Calculated properties

At the PET-OMat-S (machine-learned potential) level, InLiS2 in P-4m2 shows a cell volume per atom of 23 Å³/atom. Experimentally, InLiS2 (Pna21) has a volume of 22.43 Å³/atom (diffraction). According to Stillinger-Weber (force field), ordered Zn0.5Hg0.5Se in Cm (under uniaxial strain of +2% in the [001] direction, other dimensions fixed) has a wavenumber of the lowest-lying optical phonon at the Brillouin zone centre (negative if imaginary) of 51.74 cm-1. According to DFT-LDA, OsCeNaH6 in F-43m (at a pressure of 8 GPa) has a wavenumber of the lowest-lying optical phonon at the Brillouin zone centre (negative if imaginary) of 160.7 cm-1. At the DFT (r2SCAN) level, K2PBr5 in C2 (remark: doubtful) shows an average electron effective mass of 0.85 mₑ. At the DFT (r2SCAN) level, Zn3Mg3SeTe5 in P3m1 shows a ΔHf of -0.8 eV/atom. At the DFT (PBEsol) level, ordered Cu3Te1.5Se0.5 in R3 shows a cell volume per atom of 18 Å³/atom. At the PBEsol+SOC level, Ni4PdCo in Cmmm (+2.25% (001) biaxial strain) shows a net magnetization of 0.8 μ_B/atom. According to SG4, CsHS in P21/m has a ΔHf of -0.7 eV/atom. As measured, CsHS (Pm-3m) has a formation enthalpy of -263 kJ/mol (298 K). At the r2SCAN+D3(BJ) level, C2H6Zn in P21/c (at a pressure of 0.5 GPa) shows a theoretical energy band gap of 4.7 eV. According to r2SCAN+D3(BJ), TeSe3O8 in Pm has a ΔHf of -0.8 eV/atom. According to DFT-LDA, Sn4Ge7Pb in P3m1 has a N(E) within ~0.4 eV of EF of 0.182 states/eV per atom. According to LDA+U, Ti3Pb2O8 in C2/m has a hole effective mass mh* harmonically averaged over directions of 0.674 mₑ.